Calculated properties

Q: What does PBE+D3 give for orthorhombic CsPbBr3 (Pnma)?
A: The theoretical smallest direct gap is 3.000 eV.

Task: estimate the B3LYP result for SrFBr (P4/nmm) (keeping the SrFCl lattice).
Answer: theoretical smallest direct gap 6.632 eV

Task: estimate the DFT-PBEsol result for MgTe (P63mc) (+2% uniaxial deformation along [11-20]).
Answer: theoretical smallest direct gap 2.295 eV
Experimentally, unstrained MgTe (F-43m) has a band gap of 3.6 eV.

Task: estimate the DFT-PBEsol result for ordered Sn0.5Si0.5O2 (R-3m).
Answer: theoretical smallest direct gap 2.774 eV